TiZr2HfO8 in I-42m, under biaxial strain of -3% in the (110) plane by DFT (PBEsol) → strain energy Es 11.11 meV atom⁻¹, ⟨σ∥⟩ (tension positive) -6.547 GPa
platinum in Fm-3m by revTPSS → density of states N(E) averaged over approximately EF ± 0.2 eV 1.751 states/eV per atom, mean Fermi speed 4.366 10⁵ m/s, Drude plasma energy ħω_p averaged over directions 8.865 eV, ρ0λ averaged over transport directions 3.516 10⁻¹⁶ Ω m²; vs expt.: plasma energy 5.15 eV (fcc, optical)
SnPbZrTiO6 in Pmm2 by MACE-MPA-0 (machine-learned potential) (remark: doubtful: it relaxed to a cell whose proportions differ from the given one's by over 8%) → volume 15 Å3/atom
α-SnCN2H5I3 in Amm2 by SevenNet-l3i5 (machine-learned potential) → volume 22 Å3/atom; vs expt.: volume 21.13 Å³/atom (340 K, diffraction)
SnInAgAu2 in P-6m2 by PW91 → density of states N(E) averaged over approximately EF ± 0.2 eV 0.346 states/eV per atom
GdYAs2 in R-3m by DFT (r2SCAN) (remark: doubtful: it includes the strain energy of another functional's geometry) → formation energy from the elements -1.8 eV/atom
bunsenite (nickelous oxide) by LDA (VWN) (remark: not the ground state) → density of states N(E) averaged over approximately EF ± 0.2 eV 0.955 states/eV per atom, mean Fermi speed 4.115 10⁵ m/s, largest local spin magnetic moment μ_spin 0.000 Bohr magnetons; vs expt.: ordered moment 1.77 μB (rocksalt (cubic), antiferromagnetic, for Ni)
CuCo2Ru3 in Pm, uniaxially strained by -2% along [010] by DFT (PBE) → volume 13 Å3/atom
beta-quartz germanium(IV) oxide, at a pressure of 4 GPa by DFT (PBE) → conduction-band effective mass 0.40 m0
Sc3La4LuSi4 in C2/m, uniaxially strained by -0.5% along [001] by PET-OMAD-S (machine-learned potential) → strain energy Es 0.186 meV atom⁻¹, uniaxial stress (tension positive) -0.463 GPa
trigonal tellurium in P3121, under biaxial strain of +2% in the (0001) plane by PBEsol+D3(BJ) (remark: without LO-TO splitting) → highest-frequency Γ mode without LO–TO splitting 129 cm-1; vs expt.: unstrained Te (P3221): highest zone-centre phonon 141 cm⁻¹ (Raman at room temperature)
SnIn2La in P4/mmm, +1.5% biaxial (110) strain at constant perpendicular cell length by DFT (PBE) → calculated bandgap energy 0.0 eV
Cr4InAgSe8 in F-43m by DFT (LDA) → density of states N(E) averaged over approximately EF ± 0.4 eV 0.140 states/eV per atom, spin polarization ratio near the Fermi energy 60.12 %, largest local spin magnetic moment μ_spin 3.269 Bohr magnetons
PtCo3Si4 in R3 by SevenNet-l3i5 (machine-learned potential) → arithmetic mean of the Voigt and Reuss shear moduli 48.30 GPa, Young's modulus E in the Hill approximation 135.4 GPa, elastic modulus C11 303.2 GPa, elastic modulus C12 189.8 GPa, elastic modulus C13 189.0 GPa, elastic modulus C33 311.7 GPa
GeBiSb3Te7 in P3m1 by DFT (LDA) → formation energy from the elements -0.1 eV/atom
rutile-type ruthenia, at a pressure of 6 GPa by WC → volume 10 Å3/atom; vs expt.: RuO2 (P42/mnm) at ambient pressure: volume 10.45 Å³/atom (diffraction)